First-principles data

At the r2SCAN+rVV10 level, chalcopyrite LiGaTe2 in I-42d shows a bulk modulus of 31 GPa.
According to r2SCAN+rVV10, LiZr4S7 in P-3m1 has a bulk modulus of 49 GPa.
At the r2SCAN+rVV10 level, rhombohedral Na2Ca2N in R-3m, rhombohedral shows a bulk modulus of 21 GPa.
At the r2SCAN level, monoclinic Cs4Tl2Ti2O7 in P21/c, monoclinic shows a bulk modulus of 21 GPa.
According to r2SCAN, monoclinic SnAs2 in C2/m, monoclinic has a bulk modulus of 31 GPa.
According to r2SCAN+rVV10, tetragonal ordered Mg0.25Hg0.25Cd0.5S in I-42m, tetragonal has a bulk modulus of 62 GPa.
At the r2SCAN+rVV10 level, tetragonal SrPb4SeS4 in I4/m, tetragonal shows a bulk modulus of 58 GPa.
According to r2SCAN+U, orthorhombic PbVO3 in Imma, orthorhombic has a bulk modulus of 44 GPa.
At the r2SCAN+rVV10 level, monoclinic SbAsTe3 in C2/m, monoclinic shows a bulk modulus of 25 GPa.
According to r2SCAN+rVV10, orthorhombic NO2F in Cmcm, orthorhombic has a bulk modulus of 10 GPa.
According to r2SCAN, tetragonal AlW2O6 in P42/mnm, tetragonal has a bulk modulus of 286 GPa.
At the r2SCAN level, tetragonal Ca4TlPb3 in P4/mmm, tetragonal shows a bulk modulus of 37 GPa.
According to r2SCAN, orthorhombic TiRuSi in Pnma, orthorhombic has a bulk modulus of 202 GPa.
Measurements on GdBO3 (monoclinic pseudo-vaterite, C2/c) find a bulk modulus of 170 GPa (nanostructure, 300 K, synchrotron powder XRD in diamond anvil cell). According to r2SCAN, rhombohedral GdBO3 in R-3c, rhombohedral has a bulk modulus of 142 GPa.
According to r2SCAN, tetragonal Zr2Ir in I4/mcm, tetragonal has a bulk modulus of 140 GPa.
According to r2SCAN+U, triclinic Tl3Cu2V2O8 in P-1, triclinic has a bulk modulus of 30 GPa.
According to r2SCAN, NaSbS2 in R-3m has a bulk modulus of 47 GPa.
At the r2SCAN level, CuPt-ordered Ga0.5Al0.5As shows a bulk modulus of 74 GPa.
According to PBEsol, rhombohedral Sc2CF in R-3m, rhombohedral has a bulk modulus of 107 GPa.
At the r2SCAN level, cubic TlTe in Fm-3m, cubic shows a bulk modulus of 37 GPa.
According to r2SCAN, monoclinic ordered Cd0.5Zn0.5As2 in Pc, monoclinic has a bulk modulus of 55 GPa.
According to r2SCAN, monoclinic Tl2TiTa2WO11 in C2/c, monoclinic has a bulk modulus of 194 GPa.
According to r2SCAN, monoclinic SnMo5O8 in P21/c, monoclinic has a bulk modulus of 175 GPa.
At the r2SCAN level, rhombohedral Y2Zn17 in R-3m, rhombohedral shows a bulk modulus of 95 GPa.